First-principles data

In2AlGaS4 in P1, No. 1 was studied in r²SCAN, where its mean atomic volume equals 24.7 Å³/atom.

Co2AlSi in Fm-3m, No. 225 (spins alternating (111) planes) was studied in WC, where its DOS within ~0.4 eV of EF equals 0.762 states/eV per atom and its largest local spin magnetic moment μ_spin equals 0.000 Bohr magnetons.

Experimentally, unstrained MgSiAs2 (I-42d) has an optical gap of 1.83 eV (at an unstated temperature). chalcopyrite MgSiAs2 in I-42d (+0.75% shear strain between [100] and [001]) was studied in GW (G0W0 from r²SCAN), where its calculated band gap Eg equals 1.88 eV.

HfTi2VN4 in Cm, No. 8 was studied in HSE06, where its DOS within ~0.4 eV of EF equals 0.280 states/eV per atom and its largest local spin magnetic moment μ_spin equals 1.630 Bohr magnetons.

In experiments on CS2 (phase not stated), the density is 1.5539 g/cm³ (157.5 K). carbon disulfide in P42/mnm, No. 136 was studied in r²SCAN+rVV10, where its ρ_calc equals 1.595 g cm⁻³, its mean nearest-neighbor separation equals 1.552 Å, its cell length a equals 5.245 Å, its lattice parameter c equals 5.761 Å and its S-site bond distance averaged over the first neighbor shell equals 1.552 Å.

Within r²SCAN0, LaAlSe2 in Cm, No. 8 (at 1.5 GPa) is found to have an onset of the high-absorption region (α ≥ 10/μm) of 2.507 eV, a reflectance (589 nm) of 32.51 %, an index of refraction at 589 nm of 3.650, an Im(ñ) at 589 nm of 0.100, an index of refraction at 193 nm of 2.668 and an Im(ñ) at 193 nm of 2.091.

Experiment gives NiFe (P4/mmm) a volume of 11.49 Å³/atom (diffraction). NiFe in Pm-3m, No. 221 was studied in r²SCAN, where its mean atomic volume equals 11.5 Å³/atom.

Within PBEsol, Cd2Zn4S5Te in P3, No. 143 is found to have a mean atomic volume of 22.2 Å³/atom.

Within HSE06+D3, O2ClF in Cc is found to have a ρ_calc of 2.134 g cm⁻³, a mean nearest-neighbor separation of 1.480 Å and a β (conventional cell) of 116.8 degrees.

In the lab, RhGe (Pnma) shows a volume of 15.01 Å³/atom (diffraction). Within PBEsol, rhodium germanide in F-43m, No. 216 is found to have a mean atomic volume of 20.1 Å³/atom.

Within LDA, HfZrVS6 in Cm, No. 8 (spins alternating (010) planes) (remark: doubtful: it includes the strain energy of another functional's geometry) is found to have a relative energy vs. FM start of 16.27 meV per V atom.

Nb6MoPd in Cmmm, No. 65 was studied in PET-OMAD-S (machine-learned potential), where its total energy with respect to the I4/mmm-ordered phase equals -36.00 meV atom⁻¹.